First-principles data

[r2SCAN] MnCo2Zn (R-3m) (remark: not the ground state; doubtful): mean density of states in a window of roughly ±0.4 eV centred on EF = 0.774 states/eV per atom, maximum local spin moment = 3.335 μ_B
[PBEsol] Ir2Ni2GeSi (P4mm) (remark: without LO-TO splitting): highest phonon wavenumber at q = 0 (without LO–TO splitting) = 437 cm-1
[OFR2] Sc4CoAu2Ga (R-3m) (remark: doubtful: it includes the strain energy of another functional's geometry): formation energy = -0.62 eV atom⁻¹
[HSE06] CdBH5 (C2/c): calculated band gap = 3.56 eV
[r2SCAN] Fr4AuBr3 (Cmmm): volume = 51.5 Å^3/atom
[PBEsol] La2Cu4GeSb3 (P-4m2) (remark: doubtful): mean density of states in a window of roughly ±0.2 eV centred on EF = 0.253 states/eV per atom
[HSE06] Pd4ZnAg2 (Immm): mean density of states in a window of roughly ±0.2 eV centred on EF = 0.219 states/eV per atom
[SevenNet-0 (machine-learned potential)] EuAgSF (P4/nmm): Voigt–Reuss–Hill shear modulus = 21.44 GPa, VRH-averaged elastic modulus E = 57.84 GPa, stiffness matrix element C11 = 105.8 GPa, stiffness matrix element C12 = 48.89 GPa, stiffness matrix element C13 = 47.27 GPa, stiffness matrix element C33 = 81.26 GPa
[PET-MAD-S 1.6 (machine-learned potential)] Pd2Te (P63/mmc): volume = 19.7 Å^3/atom
[PBEsol] RbUO3Cl (P21/m), +3% [100] uniaxial strain, lateral dimensions fixed: lowest zone-centre optic mode frequency (negative when imaginary) = 34.93 cm-1, relative permittivity εr (electronic contribution, averaged over directions) = 3.553, long-wavelength refractive index n∞ averaged over polarisation directions = 1.885
[r2SCAN] Co2HfGe2 (I4/mmm): formation energy = -0.36 eV atom⁻¹
[PBEsol] Y3RuTl3Ge2 (P-62m): bulk modulus B = 86 GPa
[GFN1-xTB (tight binding)] Ga3AlNP3 (Amm2): elastic-constant Debye temperature TD = 395.0 K
[HSE06+D3(BJ)] C6H4ClN3 (Fdd2): calculated direct band gap = 4.352 eV, hole effective mass mh* harmonically averaged over directions = 3.421 m_0
[r2SCAN] wadsleyite (magnesium orthosilicate), at 20 GPa: lattice constant a = 5.536 angstrom, b = 11.12 angstrom, c = 7.929 angstrom, density = 3.830 g/cm3, average nearest-neighbor distance ⟨dNN⟩ = 1.741 angstrom, distance from oxygen to the closest atom in its first coordination shell = 1.609 angstrom; vs experiment: Mg2SiO4 (Imma): a = 5.698, b = 11.462, c = 8.257 Å (diffraction, on the paper's own axes); Mg2SiO4 (β-spinel, Imma) at ambient pressure: density 3.472 g/cm³
[PBEsol] Li2Ta2Se3S (P3m1): bulk modulus B = 80 GPa
[HSE06+D3] LaFCl2 (R3m), uniaxial strain ε = +0.5% along [1-100]: ⟨ε⊥⟩ = -0.221 %
[PET-OMat-S (machine-learned potential)] Sc8Ru2ZnCu (I4/mmm): volume = 20.2 Å^3/atom
[HSE06] Nb3TaRu4 (P4/mmm): stiffness matrix element C33 = 359.5 GPa, stiffness matrix element C44 = 62.69 GPa, ν_VRH = 0.345, isotropic aggregate VP = 5.704 km/s, polycrystalline shear wave velocity = 2.773 km/s, elastic-constant Debye temperature TD = 370.5 K
[HSE06] WCo2Zn (P4/mmm): elastic-constant Debye temperature TD = 454.1 K
[PBEsol] Pb5STe2Se2 (Imm2), uniaxial strain ε = +0.5% along [010]: volume = 30.0 Å^3/atom
[PBEsol] Ti7P3 (P63mc), in the Sc7P3 lattice: calculated band gap = 0.00 eV
[r2SCAN] K2Sn2O5 (C2/m): absorption edge at α = 10 μm⁻¹ = 3.415 eV, power reflection coefficient at 589 nm = 10.03 %, refractive index n (λ = 589 nm) = 1.925, absorption index k at 589 nm = 0.057, refractive index n (λ = 193 nm) = 1.667, absorption index k at 193 nm = 0.393
[SevenNet-l3i5 (machine-learned potential)] GdCuAl4Ge2 (R-3m) (remark: without LO-TO splitting): highest phonon wavenumber at q = 0 (without LO–TO splitting) = 270 cm-1